Formula; Space group; System; Method; Result; expt.
CuBF₅; P1̄; -; r2SCAN+U+rVV10, with HSE06's ε∞; static relative permittivity 4.1; -
LuVIr2Sb2; P-4m2; temperature: 300; Boltzmann equation in PET-MAD, on a structure that the potential relaxed and DFT didn't; "mean phonon thermal conductivity κ_ph at 300 K from the Peierls-Boltzmann equation with a learned interatomic potential 3.43 W/(m·K); κ_L along the highest-κ_L direction (BTE, MLIP, 300 K) 3.88 W/(m·K); min. principal κ_L (300 K, BTE, MLIP) 2.52 W/(m·K); ratio of largest to smallest principal lattice thermal conductivity at 300 K from the phonon Boltzmann equation with a machine-learnt potential 1.54; average isotopically pure lattice thermal conductivity at 300 K (BTE, machine-learning potential) 3.44 W/(m·K); mean ratio of phonon linewidth to phonon frequency at 300 K from the Boltzmann equation with MLIP force constants 1.42 %"; -
AlZnPSe; R3m; -; r2SCAN meta-GGA; mean atomic volume 21.5 Å³ per atom; -
Ti₆PdSr₁₈Ge₂O₃₆; Fmmm; -; r2SCAN meta-GGA; formation energy per atom -3.05 eV/atom; -
Al₃Ca; P6₃/mmc; spin-orbit: if heavy; anisotropic Eliashberg theory in r2SCAN; r2SCAN superconducting critical temperature from the anisotropic Eliashberg equations with any spin–orbit coupling (SOC) correction applied 1.8 K; -
Bi₂MnCa; P4/nmm; -; r2SCAN+rVV10; formation energy per atom -0.52 eV/atom; -
vysotskite (PdS); -; -; HSE06 hybrid DFT; mean atomic volume 17.2 Å³ per atom; volume 17.08 Å³/atom (diffraction)
Ni6Pd; R-3; -; phonons alone in PBEsol, with the spins held in order, at 300 K; "ρ_ph(300 K) 2.47 micro-ohm cm; electronic mean free path ℓ (300 K, phonon scattering only) 60.6 nm"; -
Sc₄SbSeBr₄; P2/c; -; r2SCAN meta-GGA; absolute reflectance anisotropy between polarizations at 555 nm 5 points; -
Pd₂Ba₂CsSi₁₅; I4̄m2; -; r2SCAN meta-GGA; incompressibility 75 GPa; -
Hf₃ScN; Pmn2₁; -; r2SCAN meta-GGA; "density 10.57 g/cc; energy above the convex hull of competing phases 73 meV/atom; cohesive energy (E_coh) 6.39 eV/atom; N(E_F) 0.68 per eV per atom"; -
Mg5Re2H12; R-3m; -; Meep, on r2SCAN with the gap of HSE06; flat-lens zone efficiency at λ = 633 nm 50 %; -
TiNa₂OS₂; P2₁/c; -; r2SCAN+rVV10; "shear modulus μ 18 GPa; Young's modulus 46 GPa"; -
InPbSeI; R3m; temperature: 300; Boltzmann equation in the hybrid HSE06; HSE06 mean relative line width of the phonon modes at 300 K from the Peierls-Boltzmann equation 10.80 %; -
Ti₂C; Fd3̄m; (111)-oriented surface; r2SCAN meta-GGA; workfunction 4.59 eV; -
Ga₈Cu₂Na; I4/mmm; (103)-oriented surface; r2SCAN meta-GGA; γ_surf 0.84 J/m²; -
PdBr₂; Pnnm; temperature: 600, bands: hse06, carriers: electrons, doping: 19; phonons at Γ and the response to a field (r2SCAN); "static dielectric constant ε_s (AMSET input) 6.0; effective polar phonon energy 8 meV"; -
Mo5Ru; P-3m1; (01-11) surface; r2SCAN+rVV10; γ_surf 3.26 J/m²; -
Sc₆Sb₂TeI₆; P3̄m1; -; r2SCAN meta-GGA; "shear modulus μ 11 GPa; Young's modulus 28 GPa"; -
Ti2MnNi3Sb3; Imm2; -; r2SCAN meta-GGA; total magnetic moment per atom 0.54 μ_B/atom; -
ZnIr₂NiLi₂; Amm2; -; r2SCAN meta-GGA; "shear modulus μ 57 GPa; Young's modulus 152 GPa"; -
AuSbSe; Pca2₁; -; r2SCAN+D4; incompressibility 35 GPa; -
Tl2Ta3NbO11; C2/c; gap: G0W0, wavelength: 532, pitch: 239, height: 266; Meep, on r2SCAN with the gap of G0W0@r2SCAN; flat-lens zone efficiency at λ = 532 nm 59 %; -
Y₃CaTe₃I₂; R3m; -; r2SCAN+rVV10; mean atomic volume 32.3 Å³ per atom; -